We ran r2SCAN meta-GGA on SiO2 in P6_322, No. 182 (ε_biax = +0.75% in the (11-20) plane) and found that its me* is 0.57 m0. In the lab, SiO2 (amorphous) shows an electron mass of 0.5 m_e (film, tunnelling effective mass, thermally grown thin oxide, Fowler-Nordheim tunnelling).
When SnTi2Ba3O9 in Cmmm, No. 65 (ε_biax = -2% in the (001) plane) is calculated with GGA-PBE (remark: doubtful), the me* is 1.52 m0.
We ran r2SCAN meta-GGA on Sc2InGaO6 in R3 and found that its me* is 0.43 m0.
When TiSiO4 in Cmmm is calculated with PW91, the me* is 0.85 m0.
When BiSbTe3 in P2_1/m, No. 11 (ε_biax = -1% in the (001) plane) is calculated with PBE+D3(BJ) (remark: doubtful: the gap is so narrow that the bands may be inverted), the me* is 0.09 m0.
We ran mBJ on Zn2CdS3 in P3m1, No. 156 (ε_biax = -0.8% in the (0001) plane) and found that its me* is 0.28 m0.
We ran revPBE+D3(BJ) on wurtzite AlN (ε_biax = +1% in the (10-10) plane) and found that its me* is 0.32 m0.
We ran RPBE on BaB2S4 in Cc, No. 9 ((100) in-plane biaxial strain of +2.4%, no out-of-plane cell relaxation) and found that its me* is 1.18 m0.
When Sn2HfN4 in Pm, No. 6 is calculated with r2SCAN meta-GGA, the me* is 0.24 m0.
When AlScN2 in R-3m, No. 166 (uniaxially strained by +2% along [11-20]) is calculated with AM05 (remark: doubtful), the me* is 0.35 m0.
When TiSnBa2O6 in Amm2, No. 38 is calculated with GGA-PBE, the me* is 0.43 m0.
We ran GGA-PBEsol on alpha-Ga2O3 in R-3c (+1.5% biaxial strain in the (0001) plane) and found that its me* is 0.21 m0. As measured, Ga2O3 (alpha (corundum, rhombohedral), R-3c) has an electron mass of 0.316 m_e (film, along c, infrared ellipsometry).
We ran DFT-LDA on WMoSe2Te2 in P-6m2, No. 187 and found that its me* is 0.70 m0.
When ZnPb2SSe2 in I-4m2, No. 119 is calculated with GGA-PBE, the me* is 0.54 m0.
When NbScO4 in P-4m2, No. 115 (at 8 GPa) is calculated with DFT-LDA (remark: doubtful), the me* is 0.58 m0.
When ScGe2SbSe5 in P3m1, No. 156 is calculated with DFT-LDA (remark: doubtful), the me* is 0.30 m0.
When AlGaIn2O6 in P-6m2, No. 187 is calculated with PBEsol+D3(BJ), the me* is 0.21 m0.
When MoWS2Se2 in P3m1, No. 156 (ε_biax = +1.5% in the (0001) plane) is calculated with optB86b-vdW (remark: doubtful), the me* is 0.61 m0.
We ran r2SCAN meta-GGA on ZrPbO3 in Pm-3m, No. 221 (cell parameters taken from PbTiO3) and found that its me* is 0.26 m0.
We ran GLLB-SC on Al2GaN3 in P6_3mc, No. 186 ([1-100], [0001] shear strain component = +5.4%) and found that its me* is 0.27 m0.
When ZnMgO2 in R-3m, No. 166 (ε_biax = -1% in the (0001) plane) is calculated with GLLB-SC, the me* is 0.33 m0.
When rutile HfO2 in P42/mnm is calculated with GGA-PBEsol, the me* is 0.72 m0.
When ZnCdSSe in P3m1, No. 156 (ε_biax = -0.75% in the (0001) plane) is calculated with r2SCAN meta-GGA, the me* is 0.14 m0.
We ran PBE+D3(BJ) on CdI2-type MgI2 (ε_biax = +2.4% in the (0001) plane) and found that its me* is 0.48 m0.
We ran GLLB-SC on Sc2Ge2Se5 in P-3m1 and found that its me* is 0.28 m0.
We ran GGA-PBEsol on Ta2O5 in Pmmn, No. 59 (ε_biax = -1.5% in the (100) plane) and found that its me* is 0.39 m0.
When defect chalcopyrite Al2CdS4 (ε_biax = +1.2% in the (110) plane) is calculated with PBEsol+D3, the me* is 0.26 m0.
We ran GLLB-SC on rock-salt LiCl (at 1.5 GPa) (remark: doubtful) and found that its me* is 0.49 m0.
We ran DFT-LDA on CsAsF6 in R-3, No. 148 and found that its me* is 0.85 m0.
When ZnCdTe2 in R3m, No. 160 is calculated with revTPSS, the me* is 0.08 m0.
We ran PBEsol+D3 on Zn5Cd3S8 in P3m1, No. 156 and found that its me* is 0.16 m0.
We ran r2SCAN meta-GGA on InGaN2 in P3m1 and found that its me* is 0.09 m0.